Simulation summary

SCAN+rVV10 gives W4C3 in Cmmm an energy of formation of 0.2 eV/atom.
DFT (LDA) predicts that BaAl4 in I4/mmm, no. 139 has a density of states within about 0.2 eV of the Fermi level of 0.276 states/eV per atom.
DFT-PBEsol gives Cd4MgS4Se in R3m, no. 160 (+1.6% biaxial strain in the (11-20) plane) (remark: without LO-TO splitting) a top optical phonon of 350 cm-1.
OFR2 predicts that ZrGe2 in Fddd has a volume of 18 Å³/atom. As measured, ZrGe2 (Cmcm) has a volume of 17.78 Å³/atom (diffraction).
rev-vdW-DF2 predicts that PtO2 in P63mc (-2% biaxial strain in the (0001) plane) has a volume of 12 Å³/atom.
BEEF-vdW gives ZnAl2SnN4 in I-42m, no. 121 a bulk modulus of 159 GPa.
DFT-PBEsol gives Mn2FeNi9 in P-3m1, no. 164 a transverse speed of sound in a polycrystal of 3.496 km/s and an elastic Debye temperature of 525.5 K.
DFT-PBEsol predicts that BaSiF6 in Fm-3m (remark: doubtful) has a mean distance from the Ba site to its 6 nearest neighbours of 2.555 Å.
DFT-HSE06 predicts that Sn5SSe3Te in I4mm, no. 107 (on the lattice of Pb5SSe3Te) has a calculated band gap of 0.5 eV.
DFT-PBEsol predicts that BeMg3Te4 in Cm, no. 8 has an energy of formation of -0.7 eV/atom.
DFT-HSE06 gives Rb2TiF6 in Fm-3m a calculated smallest direct gap of 7.348 eV and a median energy of the optical transitions of 15.54 eV.
MS2 gives full-Heusler TaFe2Al in Fm-3m, no. 225 (+2.4% biaxial strain in the (110) plane, other dimensions held) a calculated smallest direct gap of 0.868 eV.
rev-vdW-DF2 predicts that W3Ru5 in P-6m2, no. 187 (remark: doubtful: it includes the strain energy of another functional's geometry) has an energy of formation of 0.1 eV/atom.
SOGGA gives Au3Al in Imm2, no. 44 a volume of 16 Å³/atom.
DFT-r2SCAN gives InAlP2 in P3m1, no. 156 (+3% biaxial strain in the (0001) plane, other dimensions held) an energy relative to the unstrained cell of 22.95 meV/atom and a mean in-plane stress, positive in tension of 5.024 GPa.
optB88-vdW predicts that PbAs2Te4 in R-3m has an elastic constant C33 of 41.96 GPa, an elastic constant C44 of 30.30 GPa and a Poisson's ratio (Hill average) of 0.240.